Calculated properties

* (11-20)-oriented InGaAlN3 surface in P3m1, t_film = 9.9 Å: PBE0@PBE theoretical band-gap energy 2.61 eV
* 3C-silicon carbide: GGA-PBEsol theoretical band-gap energy 1.24 eV; vs experiment: band gap = 2.4 eV (cubic 3C zincblende)